* Y2Cu2O5 (Pna2_1, No. 33): r²SCAN+U formation energy -2.54 eV per atom [experiment: formation enthalpy = -2210 kJ/mol (powder, 298.15 K)]
* ThMg35B72 (P6/mmm, No. 191): DFT (LDA) density 3.06 g/cm³, energy above competing phases 24 meV/atom, states at Fermi level 0.23 per eV per atom